K₂BeTe₂ (Ibam, no. 72) by HSE => calculated band gap 3.33 eV
Ba₂ZnN₂ (I4/mmm, no. 139) by HSE => calculated band gap 1.24 eV
potassium calcium bromide (Cmcm, no. 63) by HSE => calculated band gap 5.79 eV
Cu2ZrBr6 (Cm) by r2SCAN+rVV10 => calculated band gap 2.01 eV
HoZnBiO (P4/nmm, no. 129) by HSE (remark: 4f levels left out) => calculated band gap 0.42 eV
SbPO4 (P21/m) by HSE => calculated band gap 5.56 eV
Na₂ZrS₃ (C2/m, no. 12) by HSE => calculated band gap 2.71 eV
lithium nitride (Pm3̄n, no. 223) by r²SCAN => calculated band gap 3.77 eV [experimental value: Li3N (P6/mmm): band gap 2.2 eV (300 K)]
Zn₂I₃Cl (C2, no. 5) by HSE => calculated band gap 4.15 eV
Rb₂SrBeI₆ (Pnma, no. 62) by HSE => calculated band gap 4.77 eV
SrZn2N2 (P-3m1) by HSE => calculated band gap 1.66 eV [experimental value: band gap 1.6 eV (powder)]
NiAs-type chromium(II) selenide by HSE => calculated band gap 0.00 eV
Cs₃AgGe₄ (Pmmn, no. 59) by HSE => calculated band gap 1.40 eV
UO2(SO4) (P4122) by r²SCAN => calculated band gap 2.57 eV
Li₃TiSbO₆ (C2, no. 5) by DD-r2SCANH with spin-orbit coupling => calculated band gap 5.89 eV
bismuth tantalate (Pnna, no. 52) by DD-r2SCANH with spin-orbit coupling => calculated band gap 4.81 eV [experimental value: BiTaO4 (P-1): band gap 3.06 eV (powder, UV-vis diffuse reflectance)]
dolomite-type SrMg(CO₃)₂ by HSE => calculated band gap 7.06 eV
LiCaCu₂As₂ (P3̄m1, no. 164) by r²SCAN => calculated band gap 0.00 eV
SnOF₂ (Pnma, no. 62) by r2SCAN+rVV10 => calculated band gap 2.57 eV
aluminium tantalate (Cmmm, no. 65) by HSE => calculated band gap 3.49 eV
CsSnF3 (Pm-3m) by HSE => calculated band gap 2.20 eV
Zr₂Ti₃Tc₂Zn (P4/mmm, no. 123) by r²SCAN => calculated band gap 0.00 eV
NaNbWO6 (R3) by HSE => calculated band gap 3.74 eV
BaCdBiP (P4/nmm) by r2SCAN+rVV10 => calculated band gap 0.00 eV
Ac₂Cu (R3̄m, no. 166) by r²SCAN => calculated band gap 0.00 eV
LuSiB₃O₈ (Pna2₁, no. 33) by HSE => calculated band gap 7.71 eV
wurtzite-derived Mg2SbN3 (Cmc21) by HSE => calculated band gap 1.99 eV
PtBe₂ (Fm3̄m, no. 225) by HSE => calculated band gap 0.00 eV
Ag₂BeCl₆ (C2, no. 5) by r2SCAN+rVV10 => calculated band gap 0.00 eV
Ra₂LuPaO₆ (Fm3̄m, no. 225) by r²SCAN => calculated band gap 3.64 eV
GeSF₂ (I4̄m2, no. 119) by HSE => calculated band gap 1.63 eV
Nb₆PdAu (Pm3̄, no. 200) by r2SCAN+rVV10 => calculated band gap 0.00 eV